PBEsol run on ordered Al0.25In0.75P (space group P-43m, no. 215) finished: K0 = 72 GPa
PBE run on Ca-Ag compound CaAg3 (space group Pm-3m, no. 221) finished: K0 = 55 GPa
BLYP run on potassium scandium oxide KScO2 (space group R-3m, no. 166) finished: cell volume per atom = 14.4 Å^3/atom
PET-OMat-S+D3(BJ) (machine-learned potential) run on 3C-SiC (space group F-43m, no. 216) finished: cell volume per atom = 10.3 Å^3/atom; vs expt.: volume = 10.35 Å³/atom (diffraction)